V2CrCoO8 (C2/m) / PBE+U / volume 12 Å³/atom
Al6InPAs6 (Imm2) / r2SCAN / electron effective mass 0.37 m_e
Sn8AuPd (C222) / PET-OMat-S (machine-learned potential) / volume 26 Å³/atom
face-centered cubic Ni / LDA / density of states within about 0.2 eV of the Fermi level 1.616 states/eV per atom / mean Fermi velocity 2.914 10⁵ m/s / spin polarisation near the Fermi level -78.54 % / shear modulus (Hill average) 113.9 GPa / Young's modulus (Hill average) 297.3 GPa / elastic constant C11 348.1 GPa [experiment: shear modulus 75 GPa (fcc), Young's modulus 210 GPa (approximate), C11 261.2 GPa (0 K)]